crystal	symmetry	system	functional	remark	result	expt.
BaPt	P63/mmc	-	HISS	-	volume 30.5 Å³/atom	volume 30.01 Å³/atom (293 K, diffraction)
MgSbTe$_{2}$Cl	C2/m, #12	-	GW (G0W0@r2SCAN)	-	calculated E$_{g}$^dir 2.154 eV	-
HfTi$_{3}$Si$_{2}$Ge$_{2}$	Pm, #6	-	PBEsol	-	E$_{form}$ -0.77 eV per atom	-
Mn$_{6}$NiBi$_{2}$	P$\bar{6}$2m, #189	-	HSE03	doubtful	spin polarization around the Fermi energy 20.59 %	-
Ta2CoAg	Pmm2	-	PBEsol	-	volume 15.3 Å³/atom	-
delta-TaN	Fm-3m	-	PBEsol+SOC	-	DOS within ~0.2 eV of E$_{F}$ 0.404 states/eV per atom	-
In5BP3Sb3	P3m1	-	SevenNet-0 (machine-learned potential)	without LO-TO splitting	top zone-centre optical mode 512 1/cm	-
In$_{2}$SSe$_{2}$	I4$_{1}$md, #109	at 2 GPa	PBEsol	-	volume 30.1 Å³/atom	-
Co2RuNi2Al5	P4mm	-1.5% uniaxial strain along [001]	r²SCAN	-	net spin moment 0.08 μB per atom	-
ZrSi	Cmmm, #65	-	r2SCAN+rVV10	-	volume 18.1 Å³/atom	ZrSi (Cmcm): volume 17.49 Å³/atom (diffraction)
LiCo$_{2}$Si	Fm$\bar{3}$m, #225	-	r²SCAN	-	calculated band-gap energy 0.00 eV	-
BiMoN3	Ama2	-	vdW-DF3-opt2	-	electron band mass 0.41 m_e	-
Ge3SnSeTe3	R3m	-	PBEsol	-	volume 26.2 Å³/atom	-
NbWS$_{2}$Se$_{2}$	Pm, #6	-0.8% biaxial strain in the (001) plane	r2SCAN+D3(BJ)	-	volume 19.7 Å³/atom	-
Sn7Ge5Si2	Cm	-	PET-MAD-S 1.6 (machine-learned potential)	-	volume 28.3 Å³/atom	-
RuI3	C2/m	-	PBEsol+SOC	-	DOS within ~0.2 eV of E$_{F}$ 1.169 states/eV per atom; maximum local spin moment 0.023 Bohr magnetons	-